Computed values

Crystal; Symmetry; Theory; Remark; Volume [Å³/atom]; lab value
ordered In₀.₂₅Ga₀.₇₅P₀.₅As₀.₅; Cm; GGA-PBEsol; -; 22.6; -
ordered K₂SiAs₁.₅P₀.₅; Cm; vdW-DF3-opt1; -; 28.0; -
Br2 Yb1; Pnnm; r²SCAN; -; 31.6; volume 33.46 Å³/atom (diffraction)
Al1 Ge1 La1 O5; C2/c; SevenNet-l3i5+D3(BJ) (machine-learned potential); -; 12.0; -
In2 S4 Te1; C2/m; HSE06+D3; -; 27.4; -
TiAgZn2; P4/mmm; GGA-PBEsol; -; 15.3; -
ordered Sr₀.₅Ca₁.₅Ge; Pmc2₁; PET-OMat-S+D3(BJ) (machine-learned potential); -; 28.3; -
Ca4 O5 Sn1; I4; GGA-PBEsol; -; 14.2; -
Nb1 Ta5 W3; Imm2; MACE-MPA-0 (machine-learned potential); -; 17.5; -
Bi4 La5 Sb1; Immm; MACE-MPA-0 (machine-learned potential); -; 36.8; -
Cd4Pt4Si3Ge; Pm; r²SCAN; -; 17.2; -
N3 Y1 Zr2; I4/mmm; r²SCAN+D3(BJ); -; 12.7; -
Cr3 Mo1 Ti2; P4/mmm; HSE; doubtful: a missing or small moment may come from starting with too little spin, or none; 13.4; -
Al4 Cu1 Mo1; P4/mmm; EAM (force field); doubtful: it relaxed to a cell whose proportions differ from the given one's by over 8%; 19.0; -
Cu1 Ni1 Ru1; Imm2; GGA-PBEsol; -; 11.8; -
TaSn2; P6222; SevenNet-0 (machine-learned potential); doubtful: it relaxed to a cell whose proportions differ from the given one's by over 8%; 21.9; TaSn2 (Fddd): volume 22.04 Å³/atom (diffraction)
Co2 La1 Pt2 Si1; Cmmm; GGA-PBEsol; -; 15.6; -
Mn2 S8 Zr3; C2/m; HSE; -; 22.0; -
Co1 Ga1 Mn1 Pt1; F4̄3m; PET-OMat-S (machine-learned potential); -; 13.5; -
Cu1 Ni1 Sc1; Cmcm; r²SCAN; -; 14.5; -
ordered Hf₀.₅Zr₀.₅Re₂; P6₃mc; PET-MAD-S 1.6 (machine-learned potential); -; 17.2; -
ordered Hf₀.₅Ti₀.₅Au; C2/m; HSE; -; 18.3; -
Al10 Hf1 Ni2 Sc1; I4/mmm; PET-OMat-S (machine-learned potential); -; 16.3; -
β-MoB; Cmcm; r²SCAN; -; 10.3; MoB (I41/amd): volume 10.23 Å³/atom (diffraction)
B1 Co2 Ge1 Hf1; I4mm; GGA-PBEsol; doubtful: it relaxed to a cell whose proportions differ from the given one's by over 8%; 11.9; -
Ga2Al2P3As; P3m1; GGA-PBEsol; -; 20.9; -
Ir1 Ru3; Imm2; r²SCAN; -; 13.7; -
ordered Mg₀.₅Cd₀.₂₅Hg₀.₂₅Te₀.₅Se₀.₅; P1; WC; -; 30.8; -
ordered In₀.₅Al₀.₅P₀.₅As₀.₅; Pmn2₁; r²SCAN; -; 24.2; -
Ba1 Bi1 Cu1 Te3; P2₁/m; GGA-PBEsol; -; 32.5; -
Ag3 Hf2 Pd1; P4mm; r²SCAN; -; 17.9; -
Cu2 Ge1 S2 Se1; Cc; HSE; -; 19.6; -